Calculated properties

| Formula | Space group | Case | experiment | Functional | Remark | Result |
|---|---|---|---|---|---|---|
| copper manganese oxide CuMn2O4 | Fd-3m, no. 227 | ↑↑↓↓ | - | DFT (PBEsol) | - | density of states within about 0.4 eV of the Fermi level 0.645 states/eV per atom; largest spin moment on one atom 2.474 μB; energy relative to the parallel start 97.98 meV per Mn atom |
| zirconium ruthenium silicide Zr2RuSi3 | P6_3/mmc, no. 194 | - | - | DFT (PBEsol) | - | density of states within about 0.4 eV of the Fermi level 0.564 states/eV per atom |
| Pd4Cu3Ga intermetallic | Cmmm, no. 65 | Cmmm site ordering, fraction of unlike pairs = 42% | - | rMS-RPBEl | - | density of states within about 0.4 eV of the Fermi level 0.264 states/eV per atom |
| ordered Sn0.5Si3Ge2.5C | R3m, no. 160 | - | - | DFT (PBEsol) | - | density of states within about 0.4 eV of the Fermi level 0.091 states/eV per atom |
| Pt5Se9Te | Cm | -3.6% uniaxial strain along [001] | - | GAM | - | density of states within about 0.4 eV of the Fermi level 0.291 states/eV per atom |
| titanium carbide Ti5C6 | Cmmm, no. 65 | - | - | DFT (PBEsol) | - | density of states within about 0.4 eV of the Fermi level 0.386 states/eV per atom |
| V6AlSn | R-3 | - | - | hybrid DFT (HSE06) | - | density of states within about 0.4 eV of the Fermi level 1.077 states/eV per atom |
| PuAl3 | Pm-3m | +1.5% biaxial strain in the (001) plane | - | DFT-LDA | - | density of states within about 0.4 eV of the Fermi level 1.100 states/eV per atom; energy relative to the unstrained cell 4.891 meV/atom; mean in-plane stress, positive in tension 2.700 GPa |
| Ni5PdIn9 intermetallic | P31m, no. 157 | - | - | HSE12s | - | density of states within about 0.4 eV of the Fermi level 0.259 states/eV per atom |
| AgFe2SbTe4 | C2, no. 5 | - | - | DFT (PBEsol) | - | density of states within about 0.4 eV of the Fermi level 0.951 states/eV per atom; spin polarisation near the Fermi level -46.92 %; largest spin moment on one atom 2.578 μB; energy relative to the I-42m order -10.08 meV/atom |
| barium strontium copper arsenide Ba2SrCu3As3 | R32, no. 155 | - | - | vdW-DF2 | - | density of states within about 0.4 eV of the Fermi level 0.280 states/eV per atom |
| manganese germanide MnGe | P6/mmm, no. 191 | FM | MnGe (B20 cubic, P213): ordered moment 1.83 μB (for Mn, 10 K, neutron powder diffraction) | r²SCAN+rVV10 | - | density of states within about 0.4 eV of the Fermi level 0.355 states/eV per atom; spin polarisation near the Fermi level -26.66 %; largest spin moment on one atom 2.445 μB |
| TaRuCu3Pt intermetallic | Cm, no. 8 | Cm site ordering, fraction of unlike pairs = 33% | - | BLYP | - | density of states within about 0.4 eV of the Fermi level 0.630 states/eV per atom |
| Ta8Nb3 | C2/m | -1% biaxial strain in the (001) plane | - | DFT (PBEsol) | - | density of states within about 0.4 eV of the Fermi level 1.325 states/eV per atom; energy relative to the unstrained cell 3.098 meV/atom; mean in-plane stress, positive in tension -2.758 GPa |
| C12H12Br4CuN2 | P-1 | +1.6% biaxial strain in the (100) plane, other dimensions held | - | HSE06+D3(BJ) | doubtful: a missing or small moment may come from starting with too little spin, or none | density of states within about 0.4 eV of the Fermi level 0.074 states/eV per atom |
| MoMn3Pd12 intermetallic | P4/mmm, no. 123 | - | - | DFT (r2SCAN) | - | density of states within about 0.4 eV of the Fermi level 0.689 states/eV per atom; spin polarisation near the Fermi level 0.02 %; largest spin moment on one atom 4.144 μB |
| VNiAs | Pnma | - | - | PBEsol+SOC | - | density of states within about 0.4 eV of the Fermi level 0.895 states/eV per atom |
| Ti4Mn3Fe | P4/mmm | - | - | optB88-vdW | - | density of states within about 0.4 eV of the Fermi level 1.083 states/eV per atom |
| Nb6Cr5Ni intermetallic | Immm, no. 71 | with the lattice vectors of Nb6Mo5Ni | - | DFT-LDA | - | density of states within about 0.4 eV of the Fermi level 1.125 states/eV per atom |
| Rb2NaTa3S9 | P-3m1 | - | - | DFT (PBEsol) | - | density of states within about 0.4 eV of the Fermi level 0.318 states/eV per atom |
| magnesium indium manganese sulfide Mg2In3MnS8 | R-3m, no. 166 | under 1 GPa pressure | - | HLE17 | - | density of states within about 0.4 eV of the Fermi level 0.162 states/eV per atom; spin polarisation near the Fermi level 95.03 %; largest spin moment on one atom 4.219 μB |
| Sr2PtAuIn12 intermetallic | I4/mmm, no. 139 | - | - | r²SCAN+SOC | - | density of states within about 0.4 eV of the Fermi level 0.300 states/eV per atom |
| ordered Ga1.5Al1.5N2As | P3m1, no. 156 | with the lattice vectors of Ga3Al3N4P2 | - | SCAN | - | density of states within about 0.4 eV of the Fermi level 0.106 states/eV per atom |
| tin phosphide SnP2 | Pa-3, no. 205 | - | - | DFT (r2SCAN) | - | density of states within about 0.4 eV of the Fermi level 0.190 states/eV per atom; shear modulus (Hill average) 43.79 GPa; Young's modulus (Hill average) 110.5 GPa; elastic constant C11 129.7 GPa; elastic constant C12 51.21 GPa; elastic constant C44 47.12 GPa |
| ordered Zr2PtZn0.75Hg0.25 | Immm, no. 71 | +3% (001) biaxial strain | - | DFT (r2SCAN) | - | density of states within about 0.4 eV of the Fermi level 0.787 states/eV per atom; energy relative to the unstrained cell 17.17 meV/atom; mean in-plane stress, positive in tension 5.440 GPa |
| magnesium nickel telluride MgNi2Te3 | P6_322, no. 182 | - | - | SCAN | - | density of states within about 0.4 eV of the Fermi level 0.574 states/eV per atom |
| vanadium ruthenium zinc silicide V2Ru4ZnSi | P4/nmm, no. 129 | (100) biaxial strain, ε_∥ = +4.5%, ε_⊥ = 0 | - | DFT (PBEsol) | - | density of states within about 0.4 eV of the Fermi level 0.440 states/eV per atom; energy relative to the unstrained cell 84.44 meV/atom; mean in-plane stress, positive in tension 21.09 GPa |
| Nb2CrFe3 intermetallic | P6_3/mmc, no. 194 | uniaxial strain ∥ [0001]: +2.4% | - | DFT-LDA | - | density of states within about 0.4 eV of the Fermi level 1.442 states/eV per atom; spin polarisation near the Fermi level -8.62 %; largest spin moment on one atom 0.583 μB |
| ordered Ba1.5Sr0.5NiPO6 | P-4m2, no. 115 | - | - | v2-sregTM | - | density of states within about 0.4 eV of the Fermi level 0.489 states/eV per atom; spin polarisation near the Fermi level -51.24 %; largest spin moment on one atom 1.713 μB |
| UCu4Al8 | I4/mmm | - | - | hybrid DFT (HSE06) | - | density of states within about 0.4 eV of the Fermi level 0.348 states/eV per atom; spin polarisation near the Fermi level 26.10 %; largest spin moment on one atom 2.112 μB |
| Ca3Cu2O4Cl2 | I4/mmm, no. 139 | -1% (100) biaxial strain | - | DFT (PBEsol) | - | density of states within about 0.4 eV of the Fermi level 0.147 states/eV per atom; energy relative to the unstrained cell 1.406 meV/atom; mean in-plane stress, positive in tension -1.440 GPa |
| Sn3CuAg2 | R-3c | - | - | DFT (PBEsol) | - | density of states within about 0.4 eV of the Fermi level 0.366 states/eV per atom |